| compound | space group | case | experimental value | theory | remark | highest optical phonon frequency at Γ [cm⁻¹] |
|---|---|---|---|---|---|---|
| ordered CsCaAs0.5Sb0.5 | No. 99 | - | - | r2SCAN meta-GGA | without LO-TO splitting | 205 |
| LaZnAs | No. 194 | - | - | optB88-vdW | doubtful: the pseudopotential, basis or grid may have caused an error; without LO-TO splitting | 247 |
| AlSnO3 | P-31m | on the lattice of AlGeO3 | - | DFT (PBEsol) | without LO-TO splitting | 842 |
| Cd5ZnSe2Te4 | No. 156 | - | - | Stillinger-Weber (force field) | without LO-TO splitting | 266 |
| CuIn2SnBi | P3m1 | - | - | optB88-vdW | without LO-TO splitting | 154 |
| r-BN | R3m | +1.5% uniaxial strain along [11-20] | unstrained BN (rhombohedral, ABC stacking, R3m): highest zone-centre phonon 1366 cm⁻¹ (powder, Raman spectroscopy) | r2SCAN+rVV10 | without LO-TO splitting | 1344 |
| Al2B | No. 164 | - | - | BEEF-vdW | without LO-TO splitting | 600 |
| Nb3Ru4Cu | No. 139 | -3.6% (001) biaxial strain, out-of-plane dimension fixed | - | SevenNet-l3i5 (machine-learned potential) | without LO-TO splitting | 241 |
| MgAgSn2 | P4/mmm | - | - | DFT (PBEsol) | without LO-TO splitting | 208 |
| Mg2Pt6C | No. 225 | - | - | DFT (PBEsol) | doubtful: two programs disagree under PBEsol; without LO-TO splitting | 571 |
| PtCuAl2 | No. 139 | - | - | DFT (PBEsol) | without LO-TO splitting | 300 |
| FePdNi | I4mm | - | - | MACE-MPA-0 (machine-learned potential) | without LO-TO splitting | 248 |
| TiNbNi | No. 69 | - | - | SevenNet-l3i5 (machine-learned potential) | without LO-TO splitting | 309 |
| YNiHgGe2 | No. 119 | cell parameters taken from YNiHgSi2 | - | HISS | without LO-TO splitting | 336 |
| carbonyl sulfide (COS) | No. 160 | - | COS (R3m): highest zone-centre phonon 2004 cm⁻¹ (film, 65 K, infrared transmission at normal incidence) | optPBE-vdW | without LO-TO splitting | 1986 |
| SnSi2Ge3 | No. 8 | - | - | DFT (PBEsol) | without LO-TO splitting | 456 |